{"formula": "β-trisilicon tetranitride (0001)", "case": "4.4 Å film", "xc": "PBE0@PBE", "electron affinity [eV]": 3.77, "experiment": "Si3N4 (amorphous): electron affinity 2.1 eV"}
{"formula": "ZrO2", "sg": "P42/nmc", "case": "(100) surface, 5.3 Å film", "xc": "GGA-PBEsol", "electron affinity [eV]": 2.11, "experiment": "ZrO2 (phase not stated): electron affinity 2.07 eV"}
{"formula": "Hf2 S6 Ti1", "sg": "C2/m", "case": "atomically thin sheet, 2 layers", "xc": "r2SCAN+D3(BJ)", "electron affinity [eV]": 5.62}
{"formula": "GaAlN2", "case": "(11-20) film, about 8 Å thick", "xc": "GGA-PBEsol", "electron affinity [eV]": 3.61}
{"formula": "Li1 Sb1 Te2 (11-20)", "sg": "R-3m", "case": "8.5 Å film", "xc": "HSE", "electron affinity [eV]": 3.91}
{"formula": "Al2 As3 Ga1 (11-20)", "sg": "P3m1", "case": "4.0 Å film", "xc": "GGA-PBEsol", "electron affinity [eV]": 3.79}
{"formula": "sodium niobium oxide (NaNbO3)", "sg": "R3c", "case": "(11-20) surface plane, 10.8 Å film", "xc": "LDA", "electron affinity [eV]": 4.26}
{"formula": "Bi1 Sb1 Te3", "case": "Se-on-Te substitution (next to 2 Bi and 1 Sb) in a sheet, 1 in 12", "xc": "GGA-PBE", "remark": "doubtful", "electron affinity [eV]": 4.53}
{"formula": "ordered In0.5Ga0.5As0.5Sb0.5 (11-20)", "sg": "R3m", "case": "4.3 Å film", "xc": "r²SCAN", "electron affinity [eV]": 3.64}
{"formula": "Cs1 Cu1 O1 (100)", "sg": "Cmcm", "case": "11.8 Å film", "xc": "GGA-PBEsol", "electron affinity [eV]": 1.44}
{"formula": "Al1 As2 B1", "case": "thin film exposing the (11-20) face, about 9 Å thick ({110} on the underlying cubic axes), with P for the outermost As", "xc": "GGA-PBEsol", "electron affinity [eV]": 4.65}
{"formula": "alpha-tin(II) selenide", "case": "atomically thin sheet, 2 layers", "xc": "LDA", "electron affinity [eV]": 3.91, "experiment": "SnSe (orthorhombic (GeS-type, Pnma)): electron affinity 4.03 eV ((100) face, photoemission plus optical absorption)"}
{"formula": "Sn5SSe4", "sg": "R-3m", "case": "(11-20) surface, 8.4 Å film", "xc": "LDA", "electron affinity [eV]": 4.04}
{"formula": "Janus SnSSe", "sg": "P3m1", "case": "atomically thin sheet, 1 layer", "xc": "HSE", "remark": "doubtful", "electron affinity [eV]": 4.88}
{"formula": "cesium titanium(IV) chloride (Cs2TiCl6)", "sg": "Fm-3m", "case": "(111) surface plane, 11.8 Å film", "xc": "GGA-PBEsol", "electron affinity [eV]": 4.30}
{"formula": "2H-zinc(II) sulfide (10-10)", "case": "9.8 Å film", "xc": "GGA-PBE", "electron affinity [eV]": 3.59, "experiment": "ZnS (phase not stated): electron affinity 3.9 eV (300 K)"}
{"formula": "N2 O1 Ti2 (010)", "sg": "Cc", "case": "10.2 Å film", "xc": "LDA", "electron affinity [eV]": 5.10}
{"formula": "trirutile-type magnesium ditantalate (001)", "case": "18.4 Å film", "xc": "GGA-PBEsol", "electron affinity [eV]": 4.81}
{"formula": "Mg1 O4 Sn3", "sg": "Amm2", "case": "atomically thin sheet, 1 layer", "xc": "PBE+D3(BJ)", "remark": "doubtful", "electron affinity [eV]": 2.06}
{"formula": "ordered Sn0.5Si0.5C (11-20)", "sg": "P63mc", "case": "8.4 Å film", "xc": "r²SCAN", "electron affinity [eV]": 4.30}
{"formula": "aluminium nitride (AlN)", "case": "(10-10) surface plane, 10.8 Å film", "xc": "GGA-PBEsol", "electron affinity [eV]": 3.04, "experiment": "AlN (wurtzite, P63mc): electron affinity 1.9 eV (298 K)"}
{"formula": "Cl2 I1 Li3 (110)", "sg": "I4/mmm", "case": "11.0 Å film", "xc": "r²SCAN", "remark": "doubtful", "electron affinity [eV]": 1.01}
{"formula": "Gd1 Na1 S1 Se1 (11-20)", "sg": "R3m", "case": "8.1 Å film", "xc": "GGA-PBEsol", "electron affinity [eV]": 3.50}
{"formula": "Ga2 In1 N3 (010)", "sg": "Cm", "case": "15.0 Å film", "xc": "GGA-PBE", "electron affinity [eV]": 4.53}